DFT results

* tetragonal ordered Mg0.5Cd0.5Te [I-42d]: mBJ calculated band gap 2.63 eV
* rhombohedral FePtSi4 [R-3m]: PET-OMat-S (machine-learned potential) elastic constant C44 55.97 GPa
* tetragonal ordered Hg0.75Zn0.25Te [P-4m2], (001)-plane biaxial strain: +1.2%: Stillinger-Weber (force field) lowest optical phonon at the zone centre (negative if imaginary) 35.05 cm⁻¹
* trigonal Ba2SbI [P3m1]: PET-OMat-S (machine-learned potential) formation energy -1.40 eV per atom
* tetragonal Ti3VO8 [P-4m2]: RPBE calculated band gap 0.00 eV
* rhombohedral Mg2HfGeO6 [R3]: SevenNet-l3i5 (machine-learned potential) shear modulus (Hill average) 77.25 GPa, Young's modulus (Hill average) 197.2 GPa, elastic constant C11 290.0 GPa, elastic constant C12 125.2 GPa, elastic constant C13 74.17 GPa, elastic constant C33 220.2 GPa
* Mg2ZnO3 [I4/mmm], +0.8% biaxial strain in the (001) plane: PBEsol hole mass (harmonic mean over directions) 0.852 m_e, energy relative to the unstrained cell 0.989 meV/atom, mean in-plane stress, positive in tension 2.301 GPa
* HfO2 [P42/nmc], at 2 GPa: PET-MAD-S 1.6 (machine-learned potential) volume 11.0 Å³ per atom; vs experimental value: HfO2 (P21/c) at ambient pressure: volume = 11.53 Å³/atom (diffraction)
* CsCrP2Se7 [C2], +1% uniaxial strain along [100]: PBE0 largest spin moment on one atom 3.157 μB
* rhombohedral In6GaTe6Se [R3m], (0001)-plane biaxial strain: +2%: PBEsol calculated band gap 0.00 eV
* trigonal ordered Cd0.5Zn0.5S [P3m1], (0001)-plane biaxial strain: +2.4%: PBE volume 23.7 Å³ per atom
* D023 ZrAl3 [I4/mmm], (001)-plane biaxial strain: +3%: r²SCAN volume 18.0 Å³ per atom; vs experimental value: unstrained ZrAl3 (I4/mmm): volume = 17.26 Å³/atom (diffraction)
* monoclinic Hg6SSe5 [Cm]: Stillinger-Weber (force field) volume 27.6 Å³ per atom
* hexagonal ordered SnSe0.5Te0.5 [P-6m2]: PBE density of states within about 0.2 eV of the Fermi level 0.153 states/eV per atom, mean Fermi velocity 5.736 10⁵ m/s
* orthorhombic ordered PbS0.75Se0.25 [Imma]: HSE06 calculated band gap 0.71 eV
* rhombohedral Sm4ScCo5Ge5 [R3m]: PBE formation energy -0.39 eV per atom